Calculated properties

A Cu-for-Ni substitution in Ni₂Mn₃O₈ [No. 12] (on 1 of 8 sublattice sites) was studied in DFT-r2SCAN, where its energy of substitution equals 1.10 eV.

D019 MoCo₃ [No. 194] was studied in PBEsol+SOC, where its near-Fermi-level density of states (DOS, window half-width ≈ 0.4 eV) equals 0.963 states/eV per atom, its largest atomic spin magnetic moment equals 0.369 Bohr magnetons and its highest atom-resolved orbital moment mL in absolute value equals 0.013 Bohr magnetons.

the Fe₃Al₅ (110) surface [No. 123] (t_film = 6.2 Å) was studied in PET-OMat-S (machine-learned potential), where its surface formation energy equals 1.83 J m⁻².

A neutral vacancy on the Ti sublattice (next to 8 Ti) in Ti₄Co₃ [No. 148] (28-site supercell, μ_Ti at the Ti-rich limit) was studied in DFT-r2SCAN (remark: doubtful), where its E_f equals 0.25 eV.

Sc₂RuIn [No. 123] was studied in DFT-r2SCAN, where its lattice constant a equals 3.304 angstrom, its unit-cell parameter c equals 7.118 angstrom, its crystallographic density Dx equals 6.537 g/cm3, its average nearest-neighbor distance ⟨dNN⟩ equals 2.863 angstrom and its minimum atomic pair distance r_min equals 2.781 angstrom. Experimentally, Sc2RuIn (P4/mmm) has a = 3.303, c = 7.052 Å (293 K, diffraction).

Within DFT-r2SCAN, HfV₆Sn₆ [No. 191] is found to have a calculated energy band gap of 0.00 eV.

Within r²SCAN+D3(BJ)-ATM, half-Heusler TiRhSb is found to have an electron effective mass of 0.64 m₀.

the AgCu₃ (100) surface [No. 129] (t_film = 4.1 Å) was studied in SG4, where its near-Fermi-level density of states (DOS, window half-width ≈ 0.2 eV) equals 0.315 states/eV per atom.